Computed values

Ir₂Cu (I4/mcm), under biaxial strain of -1% in the (001) plane by GGA-PBEsol -> theoretical band gap 0.00 eV
NaCoGe₂O₆ (C222) by r²SCAN -> largest spin moment on one atom 2.990 μB
2H-WSe2 (P63/mmc), +1.5% shear strain between [1-100] and [0001] by PBE+D3(BJ) (remark: doubtful) -> mean electron mass 0.45 m_e
CdSc₂O₄ (Fd3̄m) by LDA -> mean electron mass 0.34 m_e
Sb (antimony) (I4₁/amd) by PET-OMAD-S (machine-learned potential) -> volume 28.2 Å³/atom; vs experiment: Sb (R-3m): volume = 29.96 Å³/atom (4 K, diffraction)
Cu₂SSe (P6̄m2) by GGA-PBE -> density of states within about 0.4 eV of the Fermi level 0.358 states/eV per atom
W4STe7 (Cm) by optB88-vdW -> volume 26.2 Å³/atom
KYPt2P2 (Pmm2) by PET-MAD-S 1.6 (machine-learned potential) -> lowest optical phonon at the zone centre (negative if imaginary) 63.02 cm⁻¹